## cobalt in Fm3̄m, cubic
rSCAN results
mean density of states in a window of roughly ±0.2 eV centred on EF: 0.719 states/eV per atom
⟨vF⟩: 5.214 10⁵ m/s
degree of spin polarisation around EF: -66.77 %
maximum site-projected spin moment: 1.943 μB
experimental value: Co (cubic close-packed (fcc), nanocrystalline, Fm-3m): ordered moment = 1.8 μB (film, 21.6 nm, for Co, 300 K, SQUID magnetometry)

## HgSnCO in R3m, rhombohedral, +5.4% shear, axes [11̄00] and [0001]
DFT-PBE results
remark: without LO-TO splitting
highest phonon wavenumber at q = 0 (without LO–TO splitting): 575 cm-1

## anatase titanium dioxide in I4₁/amd, tetragonal
GFN1-xTB (tight binding) results
volume per atom: 10.2 Å^3/atom
experimental value: volume = 12.01 Å³/atom (diffraction)

## CsTiOSe in Pmm2, orthorhombic, constrained to the RbTiOSe lattice
PW91+U results
maximum site-projected spin moment: 0.831 μB

## low cristobalite (silica), -0.5% axial strain in the [001] direction
non-SCC DFTB (tight binding) results
remark: without LO-TO splitting
highest phonon wavenumber at q = 0 (without LO–TO splitting): 1177 cm-1
experimental value: unstrained SiO2 (P41212): highest zone-centre phonon = 1196 cm⁻¹ (powder, infrared spectroscopy)

## TiSi2C3 in P3m1
DFT-PBEsol results
volume per atom: 10.7 Å^3/atom

## ordered CoGe₀.₂₅Si₀.₇₅ in R3, rhombohedral
DFT (LDA) results
formation energy per atom: -0.65 eV/atom

## H₂Mg₂SiO₅ in Imm2, orthorhombic, ε_biax = +2% in the (001) plane, all other strains zero
DFT-PBEsol results
E_strain: 4.831 meV/atom
average in-plane normal stress (+ tensile, − compressive): 3.644 GPa

## rock-salt cesium fluoride
DFT (LDA) results
theoretical minimum direct energy gap: 5.418 eV

## W3Ge2Si4 in Cm, at 2 GPa
DFT-PBE results
volume per atom: 14.1 Å^3/atom

## tin dioxide in P6₂22, hexagonal
MS2 results
volume per atom: 22.7 Å^3/atom
experimental value: SnO2 (P42/mnm): volume = 11.92 Å³/atom (diffraction)

## PbSb₂Se₂Te₂, sheet
hybrid DFT (HSE06) results
remark: doubtful: the step to a band edge, which was taken from another method's bands, may not hold here
EA: 5.19 eV